LiRhIn<sub>2</sub> intermetallic (No. 225) by r2SCAN+rVV10 => net magnetic moment 0.00 μB/atom
ScAu2In (Fm-3m) by r²SCAN => volume 19.1 Å³/atom; vs experiment: volume 18.73 Å³/atom (diffraction)
Sr<sub>2</sub>AgO<sub>2</sub>Cl (No. 166) by r2SCAN+rVV10 => volume 21.8 Å³/atom
ScAu<sub>4</sub> intermetallic (No. 87), (121) face by r²SCAN => surface energy 1.19 J/m2
Ca<sub>2</sub>MgIr<sub>2</sub> intermetallic (No. 71), (101) face by r²SCAN => surface energy 1.04 J/m2
Au2ZrAl (Fm-3m) by r2SCAN+rVV10 => formation energy -0.57 eV/atom
Zn<sub>3</sub>Al intermetallic (No. 139) by r2SCAN+rVV10 => net magnetic moment 0.00 μB/atom
(11-22)-oriented hexagonal HfB<sub>2</sub> surface by r2SCAN+rVV10 => surface energy 3.51 J/m2
(101)-oriented D022 TiAl<sub>3</sub> surface by r2SCAN+rVV10 => surface energy 2.05 J/m2
Zr<sub>2</sub>ON<sub>2</sub> (No. 12) by r²SCAN => density 6.18 g/cm³, energy above competing phases 59 meV/atom, cohesive energy 7.09 eV/atom
(111)-oriented Si<sub>31</sub>P surface (No. 217) by r²SCAN => surface energy 1.52 J/m2
Ga<sub>27</sub>BiAs<sub>26</sub> (gallium bismuth arsenide) (No. 216) by GGA-PBEsol => volume 22.9 Å³/atom